Compound  Symmetry  System  Method  Remark  Result  experiment
ordered Sn₀.₅Ge₀.₅Se₂  #82  under biaxial strain of +0.75% in the (001) plane  MS2  -  computed band-gap energy 1.93 eV  -
SrCaHf₂O₆  #121  -  SevenNet-l3i5 (machine-learned potential)  -  cell volume per atom 13.5 Å3/atom  -
Pb₃Cd₂S₃Se₂  #160  -  HSEsol  -  computed E_g (direct) 1.108 eV  -
SrAg₂ZrSe₄  #35  -  r²SCAN  doubtful: it relaxed to a cell whose proportions differ from the given one's by over 8%  hole effective mass (harmonic mean over directions) 0.701 m_e; isotropic shear modulus μ (Hill approximation) 20.64 GPa; modulus of elasticity (Hill average) 53.74 GPa  -
Zr3SiO8  Immm  -  DFT-LDA  -  computed E_g (direct) 2.389 eV  -
zinc blende AlN  -  -  mBJ  -  computed band-gap energy 4.79 eV  band gap = 5.34 eV (zinc blende, indirect)
rhombohedral Sb  -  at 4.5 GPa  PET-OMat-S (machine-learned potential)  -  cell volume per atom 28.7 Å3/atom  Sb (R-3m) at ambient pressure: volume = 30.20 Å³/atom (diffraction)
In₅AlAs₆  #156  under biaxial strain of -1.5% in the (0001) plane  DFT-LDA  -  energy relative to the unstrained structure 4.969 meV/atom; avg. in-plane stress (+ = tension) -1.998 GPa  -